[DD-r2SCANH] ZrSe2I2 (C2/m): calculated band gap = 2.35 eV
[HSE06 hybrid DFT] orthorhombic AlZn2YSi (Imm2): calculated band gap = 0.00 eV
[HISS] Rh3PtGa2 (P2/m), +3% biaxial strain in the (001) plane: calculated band gap = 0.00 eV
[DD-r2SCANH] monoclinic Zn3MgSe2Te2 (Pm): calculated band gap = 2.25 eV
[HSE06 hybrid DFT] MoO3-II (P21/m), -1.5% uniaxial strain along [001]: calculated band gap = 3.36 eV [measured: unstrained MoO3 (Pnma): band gap 2.8 eV (powder, diffuse reflectance)]
[RS-DDH] trigonal IrLiRb2I6 (P-3m1), at 1 gigapascals: calculated band gap = 3.25 eV
[BEEF-vdW] tetragonal Hg5S4Se (I4/mmm): calculated band gap = 0.00 eV
[HSE06 hybrid DFT] NaRuF6 (R-3), -1% biaxial strain in the (0001) plane (remark: doubtful: it relaxed to a cell whose proportions differ from the given one's by over 8%): calculated band gap = 3.77 eV
[r2SCAN meta-GGA] trigonal ZnMg3S3Se (P3m1): calculated band gap = 2.80 eV
[DFT (PBEsol)] rhombohedral InLuSe2 (R3m): calculated band gap = 0.17 eV
[HSE06 hybrid DFT] trigonal B3PAsSb (P3m1), at 2 gigapascals: calculated band gap = 1.07 eV
[DFT (PBEsol)] MgCdSSe (P3m1), +3% biaxial strain in the (0001) plane: calculated band gap = 1.31 eV
[DFT (PBEsol)] tetragonal Co2RuFeZr2Sc2 (I4mm), (001)-plane biaxial strain: +2.4%: calculated band gap = 0.00 eV
[vdW-DF-cx] monoclinic InSnRbBr4Cl2 (C2), ε_biax = -2.4% in the (001) plane, all other strains zero: calculated band gap = 2.03 eV
[evGW0@r2SCAN] rhombohedral AlSc2Ga2N5 (R3m), at 12 gigapascals: calculated band gap = 1.89 eV
[HSE06 hybrid DFT] cubic LaBa2AsO6 (Fm-3m): calculated band gap = 5.63 eV
[r2SCAN meta-GGA] orthorhombic NiCuHf2 (Amm2), constrained to the Hf2PtNi lattice: calculated band gap = 0.00 eV
[vdW-DF3-opt1] ZrTe (P4/nmm), +1.2% biaxial strain in the (001) plane: calculated band gap = 0.00 eV
[HSE06 hybrid DFT] ZnCu6Si (P-6m2): calculated band gap = 0.00 eV
[DFT (PBEsol)] rhombohedral Zr2CO (R-3m), [0001] axis strained uniaxially by -1%: calculated band gap = 0.00 eV
[DFT-LDA] monoclinic OsRbCsO2F4 (Cm): calculated band gap = 1.12 eV
[DD-RSH-CAM] monoclinic Ti2ZrO6 (Cm), at 7.5 gigapascals: calculated band gap = 6.01 eV
[HSE06 hybrid DFT] tetragonal MoCu3As2 (P-4m2): calculated band gap = 0.00 eV
[HSE06 hybrid DFT] rhombohedral GaRuSr2 (R3m), (0001)-plane biaxial strain: -0.75%: calculated band gap = 0.00 eV